HfTa₂Nb₂C₅ (R3̄m), neutral vacant hafnium site (VHf), 40-atom supercell, referenced to the pure elements
functional: DFT-HSE06
remark: doubtful: it includes the strain energy of another functional's geometry
formation enthalpy: 7.18 eV

CaMo₆S₈ (R3̄), chlorine substitutional on sulfur (ClS) (next to 1 Ca and 3 Mo), 1 in every 16 substituted
functional: DFT-r2SCAN
substitution energy E_sub: -0.39 eV

Al₈PAs₃Sb₄ (Pm), neutral vacant aluminum site (VAl) (site 5 of 8), 32-atom supercell, referenced to the pure elements
functional: DFT-PBEsol
formation enthalpy: 2.30 eV

KLi₂SbSe₄ (I4̄2m)
functional: DFT-r2SCAN
mh* (harmonic average over directions): 1.745 mₑ

As2Sb2Se3 (C2/m)
functional: rVV10
cell length a: 6.988 Å
lattice constant b: 4.049 Å
cell length c: 13.43 Å
theoretical density: 5.596 g/cm3
average distance from each atom to its closest neighbor: 2.810 Å
average nearest-neighbor distance around Se (CN = 6): 3.078 Å

Cr₂CoB₂ (P4/mbm), (101) slab, 6.5 Å thick
functional: r2SCAN+rVV10
vacuum work function: 4.19 eV

hexagonal chromium disilicide, yttrium substitutional on chromium (YCr), 1 in every 9 substituted
functional: DFT-r2SCAN
cell length a: 4.499 Å
cell length c: 6.367 Å
mean distance between the dopant and its 10 nearest neighbours: 2.662 Å
atomic volume change ΔΩ/Ω0: 6.974 %

Co₂NiPtCu₆ (Pm)
functional: PET-OMat-S (machine-learned potential)
Hill-averaged shear modulus GH: 65.05 GPa
Young's modulus (Voigt–Reuss–Hill average): 172.8 GPa
maximum zone-centre phonon frequency ω_max of the modelled cell: 272.7 cm-1
excess enthalpy over a mechanical mixture of R3m CoNiCu₃ and R3m CoPtCu₃: -19.34 meV per atom
Poisson's ratio from the Hill-averaged bulk and shear moduli: 0.328
vL (polycrystal): 4.931 km s⁻¹

Al6PAs3Sb2 (P3m1), neutral Al vacancy (site 6 of 6), 48-atom cell, from the pure elements
functional: DFT-PBEsol
remark: doubtful
formation enthalpy: 1.85 eV

BeZnGe2As4 (I-4), (100) surface, 11.0 Å film
functional: PET-MAD-S 1.6+D3(BJ) (machine-learned potential)
surface energy σ: 1.27 J/m^2

Ca₂Zn₃Ga₄Al (P4̄m2), neutral interstitial zinc (Znᵢ), 30-atom supercell
functional: DFT-r2SCAN
greatest distance moved by any host atom: 0.700 Å

Rb4BeP2 (R-3m), (11-20) surface, 8.6 Å film
functional: DFT-PBEsol
ionization potential (IP): 2.55 eV

BaCaN4 (C2)
functional: r2SCAN+SOC
DOS near EF (about ±0.4 eV): 0.470 states/eV per atom

MgMnIn₄Se₈ (R3m), sulfur substitutional on selenium (SSe) (next to 3 In and 1 Mg), 1 in every 16 substituted
functional: DFT-r2SCAN
remark: not the ground state
cell length a: 8.008 Å
cell length c: 19.39 Å
mean distance between the dopant and its 4 nearest neighbours: 2.627 Å
atomic volume change ΔΩ/Ω0: -0.869 %

W4Ir3RhNi16 (P-43m)
functional: SG4
remark: doubtful: it includes the strain energy of another functional's geometry
excess enthalpy over a mechanical mixture of F4̄3m WRhNi₄ and F4̄3m WIrNi₄: 0.324 meV per atom

Si4AsN3O2 (P1)
functional: B3LYP
median photon energy of the optical transitions: 9.560 eV

Rh₃Ru₄Ti (Pmm2)
functional: DFT-r2SCAN
DOS near EF (about ±0.4 eV): 0.873 states/eV per atom

Sr₂CuGaO₃S (P4/nmm)
functional: DFT-r2SCAN
cell length a: 3.858 Å
cell length c: 15.75 Å
observed: a = 3.864 Å (powder XRD)

Mg8LaSb6 (R-3), As substituting for Sb, 1 in 12
functional: PET-OMAD-S (machine-learned potential)
substitution energy E_sub: -0.43 eV

Ta₁₅Nb (Cmmm)
functional: optB88-vdW
DOS near EF (about ±0.4 eV): 1.370 states/eV per atom

La3Zn2Ga (Cmmm), (100) surface, 7.8 Å film
functional: DFT-r2SCAN
computed Eg: 0.00 eV

CuInS₂ (copper indium sulfide) (Pna2₁), (010) slab, 7.7 Å thick
functional: HISS
computed Eg (direct): 2.421 eV
observed: bulk CuInS2 (tetragonal, I-42d): band gap 1.5 eV (direct)

KEuPdO₃ (C2/m)
functional: DFT-PBEsol
minimum distance between any two atoms: 1.961 Å

PtCo3Al4 (P4/mmm)
functional: PBEsol+DMFT
maximum long-time d-shell magnetic moment in the paramagnetic phase: 0.133 μB
maximum instantaneous local moment of a d shell: 1.320 μB
quasiparticle mass enhancement: 1.300

Hf2ZrCo3 (P4/mmm)
functional: PET-OMat-S (machine-learned potential)
K0: 136 GPa

V4NiPd2 (Cmmm)
functional: HISS+SOC
DOS near EF (about ±0.4 eV): 0.646 states/eV per atom
excess enthalpy over a mechanical mixture of P6/mmm V₄Ni₃ and P6/mmm V₄Pd₃: 2.1 meV per atom

Sr₈Ag (I4/mmm)
functional: DFT-r2SCAN
cell length a: 14.07 Å
cell length c: 4.487 Å
theoretical density: 3.024 g/cm3
average distance from each atom to its closest neighbor: 3.804 Å
minimum distance between any two atoms: 3.673 Å

ZrTa5Nb4 (P4/mmm), (110) surface, 9.3 Å film
functional: r2SCAN+SOC
remark: doubtful: it includes the strain energy of another functional's geometry
surface energy σ: 2.23 J/m^2

BaZn₂Bi₂ (I4/mmm)
functional: DFT-HSE06
remark: doubtful: it includes the strain energy of another functional's geometry
E_f: -0.46 eV atom⁻¹

ScRhCoSi₂ (I4̄m2), (100) slab, 3.8 Å thick
functional: DFT-PBEsol
surface energy σ: 2.21 J/m^2

BaLaAl₂Ge₂ (P3̄m1), mercury substitutional on aluminum (HgAl), 1 in every 8 substituted
functional: DFT-r2SCAN
DOS near EF (about ±0.4 eV): 0.427 states/eV per atom

Ca₅Sn₂Sb (Fmmm), indium substitutional on tin (InSn), 1 in every 8 substituted
functional: DFT-r2SCAN
DOS near EF (about ±0.4 eV): 0.356 states/eV per atom